Calculated properties

We ran MACE-MPA-0 (machine-learned potential) on Pt₂Au₃ (R3̄m) (ε_biax = -2% in the (0001) plane) and found that its lowest ω_opt(Γ) (< 0 if imaginary) is 23.72 1/cm.

We ran PET-MAD-S 1.6+D3(BJ) (machine-learned potential) on Li2AgBiF6 (R3) and found that its lowest ω_opt(Γ) (< 0 if imaginary) is 72.70 1/cm.

When CdHfN2 (R-3m) (+0.8% biaxial strain in the (0001) plane) is calculated with r2SCAN, the lowest ω_opt(Γ) (< 0 if imaginary) is 65.47 1/cm, the mean clamped-ion dielectric constant is 8.514, the n_∞ (orientational average) is 2.918 and the Δn (n_e − n_o) is -0.207.

We ran r2SCAN on Sr₂BiSbO₆ (R3̄) (external pressure of 2 GPa) and found that its lowest ω_opt(Γ) (< 0 if imaginary) is 67.28 1/cm, its mean clamped-ion dielectric constant is 4.580, its n_∞ (orientational average) is 2.140 and its Δn (n_e − n_o) is -0.082.

We ran PBEsol+SOC on MgPtCuPb (F4̄3m) and found that its lowest ω_opt(Γ) (< 0 if imaginary) is 65.20 1/cm.

When Rb₂KInBr₄ (P2/m) (uniaxially strained by +2% along [001], zero transverse strain) is calculated with r2SCAN, the lowest ω_opt(Γ) (< 0 if imaginary) is 23.78 1/cm, the mean clamped-ion dielectric constant is 2.899 and the n_∞ (orientational average) is 1.703.

We ran PET-MAD-S 1.6 (machine-learned potential) on MgHfF₆ (R3̄) (at the lattice parameters of MgTiF₆) and found that its lowest ω_opt(Γ) (< 0 if imaginary) is 108.9 1/cm.

We ran SCAN on Al₂AsSb (P4̄m2) and found that its lowest ω_opt(Γ) (< 0 if imaginary) is 88.27 1/cm.

We ran SevenNet-0+D3(BJ) (machine-learned potential) on LiLu₂NbO₆ (R3) and found that its lowest ω_opt(Γ) (< 0 if imaginary) is 102.3 1/cm.

When GeVTe₃ (R3̄) (at the lattice parameters of GeCrTe₃) is calculated with r2SCAN+rVV10, the lowest ω_opt(Γ) (< 0 if imaginary) is -49.79 1/cm.

We ran r2SCAN+D3(BJ) on uzonite (tetraarsenic pentasulfide) and found that its lowest ω_opt(Γ) (< 0 if imaginary) is 34.37 1/cm.

We ran MACE-MPA-0+D3(BJ) (machine-learned potential) on Ca₃Sb₂S₄Te₂ (R3̄m) (ε_biax = +0.75% in the (0001) plane) and found that its lowest ω_opt(Γ) (< 0 if imaginary) is 30.40 1/cm.

When VGa3 (I4/mmm) is calculated with PBEsol, the lowest ω_opt(Γ) (< 0 if imaginary) is 127.4 1/cm.

We ran PET-OMAD-S+D3(BJ) (machine-learned potential) on Ga₄AlAs₃Sb₂ (R3m) and found that its lowest ω_opt(Γ) (< 0 if imaginary) is 32.89 1/cm.

We ran r2SCAN on Mg₃N₂ (magnesium nitride) (P6₃/mmc) (ε_biax = +1% in the (0001) plane) and found that its lowest ω_opt(Γ) (< 0 if imaginary) is 145.3 1/cm, its average lattice thermal conductivity at 300 K is 10.59 W/m-K, its κ_ph(300 K) perpendicular to the c axis is 8.723 W/m-K and its mean κ_lat of the monoisotopic crystal at T = 300 K is 10.78 W/m-K.

When RuO₄ (ruthenium tetroxide) (I4̄2m) (external pressure of 6 GPa) is calculated with LDA, the lowest ω_opt(Γ) (< 0 if imaginary) is 168.7 1/cm.

When TiS (P63/mmc) (+1.5% shear strain between [11-20] and [1-100]) is calculated with vdW-DF2, the lowest ω_opt(Γ) (< 0 if imaginary) is 204.6 1/cm.

When Au₂ZnGeS₄ (I4̄2m) is calculated with MACE-MPA-0 (machine-learned potential), the lowest ω_opt(Γ) (< 0 if imaginary) is -28.22 1/cm.

We ran PBEsol on La₂Ni₄ZnGe₃ (P4̄m2) (at the lattice parameters of La₂Rh₄ZnGe₃) and found that its lowest ω_opt(Γ) (< 0 if imaginary) is 58.68 1/cm.

When kesterite CZTS is calculated with PBEsol, the lowest ω_opt(Γ) (< 0 if imaginary) is 77.01 1/cm, the average lattice thermal conductivity at 300 K is 12.47 W/m-K, the κ_ph(300 K) perpendicular to the c axis is 12.48 W/m-K, the c-axis lattice thermal conductivity at 300 K is 12.45 W/m-K and the mean κ_lat of the monoisotopic crystal at T = 300 K is 12.72 W/m-K. In experiments on Cu2ZnSnS4 (I-4), the thermal conductivity is 5.1 W/(m K) (single crystal, 295 K, 3-omega method).

We ran r2SCAN on Fe₃Si₄ (I4/mmm) and found that its lowest ω_opt(Γ) (< 0 if imaginary) is 74.22 1/cm.

When Cs3VO2S2 (Imm2) is calculated with r2SCAN (remark: doubtful: it relaxed to a cell whose proportions differ from the given one's by over 8%), the lowest ω_opt(Γ) (< 0 if imaginary) is -64.16 1/cm, the mean clamped-ion dielectric constant is 3.136 and the n_∞ (orientational average) is 1.771.

When NiRuAl2 (I-4m2) is calculated with MACE-MPA-0 (machine-learned potential), the lowest ω_opt(Γ) (< 0 if imaginary) is 134.8 1/cm.

When Ba₂HgO₂Br₂ (C2/m) (under uniaxial strain of +1.2% in the [001] direction) is calculated with PBEsol, the lowest ω_opt(Γ) (< 0 if imaginary) is 60.22 1/cm, the mean clamped-ion dielectric constant is 4.012 and the n_∞ (orientational average) is 2.003.